zinc-blende CdSe (F-43m), +1% biaxial strain in the (001) plane
functional: RPBE
cell volume per atom: 31.3 Å³ per atom
expt.: unstrained CdSe (P63mc): volume 28.05 Å³/atom (diffraction)

rock-salt ScN (Fm-3m)
functional: PW91
cell volume per atom: 11.5 Å³ per atom
expt.: volume 11.46 Å³/atom (diffraction)

MoNbN (P3m1, no. 156)
functional: DFT-PBEsol
cell volume per atom: 12.7 Å³ per atom

alpha-CsHF2 (I4/mcm)
functional: DFT-PBE
cell volume per atom: 19.5 Å³ per atom

RhNaTl2F6 (Fm-3m, no. 225)
functional: PET-OMat-S (machine-learned potential)
cell volume per atom: 16.2 Å³ per atom
expt.: volume 15.49 Å³/atom (diffraction)

ZrSiC2 (P63mc)
functional: PET-OMAD-S (machine-learned potential)
cell volume per atom: 13.2 Å³ per atom

CrB-type niobium monoboride, +0.5% uniaxial strain parallel to [010]
functional: SevenNet-0 (machine-learned potential)
cell volume per atom: 11.6 Å³ per atom
expt.: unstrained NbB (Cmcm): volume 11.39 Å³/atom (diffraction)

zinc-blende ZnS (F-43m), +1% uniaxial strain along [110]
functional: MACE-MPA-0 (machine-learned potential)
cell volume per atom: 20.3 Å³ per atom
expt.: unstrained ZnS (F-43m): volume 19.09 Å³/atom (diffraction)

InAuLi2 (F-43m, no. 216)
functional: PET-OMAD-S (machine-learned potential)
cell volume per atom: 16.7 Å³ per atom
expt.: volume 16.90 Å³/atom (diffraction)

antifluorite Rb2Se (Fm-3m), at 2 GPa
functional: PET-OMat-S (machine-learned potential)
cell volume per atom: 39.9 Å³ per atom
expt.: Rb2Se (Fm-3m) at ambient pressure: volume 42.97 Å³/atom (diffraction)

B2 TiRu
functional: PW91
cell volume per atom: 14.6 Å³ per atom
expt.: volume 14.42 Å³/atom (diffraction)

NaNCSe (R3m)
functional: DFT-PBEsol
cell volume per atom: 21.4 Å³ per atom